1. AgCu$_{3}$Rh$_{2}$ (Pm): MACE-MPA-0 (machine-learned potential) volume 14 Å³ per atom
2. RuNiSi4 (R-3m), at 9 GPa: PBEsol volume 13 Å³ per atom
3. chalcopyrite cadmium tin arsenide (I-42d): r2SCAN+D3(BJ) volume 28 Å³ per atom
4. SSe$_{2}$Zn$_{3}$ (P3m1): Stillinger-Weber (force field) volume 22 Å³ per atom
5. Ca$_{2}$LaLiO$_{12}$Ti$_{4}$ (I4/mmm): LDA volume 11 Å³ per atom
6. ordered W$_{0.75}$Mo$_{0.25}$S$_{2}$ (P-6m2): PBE+D3(BJ) volume 17 Å³ per atom
7. HfSi$_{4}$Ti$_{2}$Zr (Pm): LDA volume 15 Å³ per atom
8. PtCuAl (F-43m): LDA volume 15 Å³ per atom
9. Cl$_{2}$CuK (P4/mmm): PBE volume 24 Å³ per atom
10. N$_{3}$NbTa$_{2}$ (P-62m): PBE volume 12 Å³ per atom
11. Ba2TiSnO6 (P4/mmm): PBE volume 14 Å³ per atom
12. GaAlP2 (P-4m2): rSCAN volume 21 Å³ per atom
13. Ca (Im-3m): PBEsol volume 40 Å³ per atom [experimental value: Ca (Fm-3m): volume 43.63 Å³/atom (299 K, diffraction)]
14. BiO$_{3}$Ru (R3c): PBE volume 12 Å³ per atom
15. AuGaTe$_{2}$ (Cmmm), ordered P4/mmm structure with 67% unlike-atom pairs: PBE volume 25 Å³ per atom
16. wurtzite cadmium telluride (P6$_{3}$mc): PET-OMAD-S+D3(BJ) (machine-learned potential) volume 33 Å³ per atom [experimental value: CdTe (F-43m): volume 34.01 Å³/atom (diffraction)]